We ran r²SCAN on CuSnZr (010) (Pnma) and found that its adsorption energy of whole H2 in r2SCAN is -0.39 eV.

We ran a learned potential, on slabs that it relaxed and DFT didn't on weberite-type Ag2NiCrF7 (Imma) and found that its mean surface energy of the equilibrium shape, from slabs that a learned potential relaxed and DFT didn't is 0.72 J/m², its share of the equilibrium shape on its main form of face, from slabs that a learned potential relaxed and DFT didn't is 54 %, its flatness of the equilibrium shape, from slabs that a learned potential relaxed and DFT didn't is 1.19, its elongation of the equilibrium shape, from slabs that a learned potential relaxed and DFT didn't is 1.23 and its sphericity of the equilibrium shape, from slabs that a learned potential relaxed and DFT didn't is 0.901.

We ran r²SCAN on Fe2SiO4 (R3m) and found that its volume is 10 Å³/atom. When Fe2SiO4 (Pnma) is measured, the volume is 10.78 Å³/atom (296 K, diffraction).

We ran r²SCAN on an interstitial N atom in Ba2In5Pd3 (Ibam) and found that its binding energy of one added N atom is -0.71 eV, its volume that one added N atom takes up is 13.4 Å³ and its change of the cell's net moment with one N atom added is 0.00 μB.